Calculated properties

Within hybrid DFT (HSE06), Nb$_2$TaTi in Pmmm, orthorhombic is found to have a calculated band gap of 0.00 eV. Within DFT (LDA), AlGa$_2$AgLa in I$\bar{4}$m2, tetragonal is found to have a minimum optical phonon frequency ω$_{min}$ at the Γ point (imaginary modes negative) of 67.86 cm^-1. CaAu2Si2 in I4/mmm was studied in DFT (r2SCAN), where its V/N equals 18.9 Å3/atom. Experiment gives it a volume of 18.70 Å³/atom (diffraction). Within hybrid DFT (HSE06), AlCoRuHf in F$\bar{4}$3m, cubic (at the lattice parameters of HfRuIrAl) (remark: doubtful) is found to have a calculated band gap of 0.53 eV. Al$_2$RuTi in F$\bar{4}$3m, cubic was studied in B1WC (remark: without LO-TO splitting), where its highest Γ-point phonon frequency equals 391 cm^-1. Within DFT (r2SCAN), HgLiKSe$_2$ in I$\bar{4}$m2, tetragonal is found to have a ΔE$_f$ of -1.01 eV/atom. GeSb2S4 in R-3m was studied in rVV10, where its calculated band gap equals 0.45 eV. ordered Cs$_{0.5}$Rb$_{0.5}$AuTeSe$_2$ in C2, monoclinic (uniaxially strained by -0.5% along [100]) was studied in DFT (PBEsol) (remark: doubtful: two programs disagree under PBEsol), where its calculated band gap equals 0.55 eV. MgHgZn2Te4 in P3m1 (-3% biaxial strain in the (0001) plane) was studied in PET-OMat-S (machine-learned potential) (remark: without LO-TO splitting), where its highest Γ-point phonon frequency equals 276 cm^-1. Within r²SCAN+rVV10, In$_4$NP$_2$As in Pm, monoclinic is found to have a ΔE$_f$ of -0.20 eV/atom. NaIn2GaCl4 in P2/m was studied in DFT (LDA), where its conduction-band effective mass equals 0.23 m_e. Within r²SCAN+SOC, ordered Cd$_{0.5}$Hg$_{0.5}$Se in P4/mmm, tetragonal is found to have a V/N of 23.2 Å3/atom.